Computed values

- cubic Laves phase ZrZn₂, -2% uniaxial deformation along [001]: optB88-vdW volume per atom 16 Å^3/atom; vs lab value: unstrained ZrZn2 (Fd-3m): volume 16.86 Å³/atom (diffraction)
- hafnium germanate (space group R3̄m): r2SCAN volume per atom 25 Å^3/atom; vs lab value: HfGeO4 (I41/a): volume 10.34 Å³/atom (diffraction)
- fluorite cadmium difluoride: r2SCAN volume per atom 13 Å^3/atom; vs lab value: volume 13.03 Å³/atom (diffraction)
- Cs₂MnNiI₆ (space group P3̄m1), -2.4% uniaxial deformation along [11̄00]: PET-OMat-S (machine-learned potential) volume per atom 41 Å^3/atom
- zeta′-Au₅Sn, -1% uniaxial deformation along [112̄0]: PBE volume per atom 19 Å^3/atom; vs lab value: unstrained Au5Sn (R32): volume 17.88 Å³/atom (diffraction)
- Mn₂CoNi (space group P2/m), biaxial ε∥ = -1.2%, (001) plane: SevenNet-0 (machine-learned potential) volume per atom 10 Å^3/atom
- IrCoNiAl (space group F4̄3m): PBE volume per atom 13 Å^3/atom
- MgZnPI (space group P3m1), -0.8% biaxial strain in the (0001) plane: PET-OMat-S (machine-learned potential) volume per atom 29 Å^3/atom
- WMo₂VTe₈ (space group Pmm2): r²SCAN+rVV10 volume per atom 26 Å^3/atom
- ordered Ge₀.₅Si₀.₅O₂ (space group Cmmm), -2% uniaxial deformation along [100]: LDA volume per atom 8 Å^3/atom
- ordered Ge₀.₂₅Si₀.₇₅O₂ (space group P3), biaxial ε∥ = -1.5%, (0001) plane: rigid-ion Morse (force field) volume per atom 17 Å^3/atom
- CsLaCrO₄ (space group P4/nmm): PBE+U volume per atom 16 Å^3/atom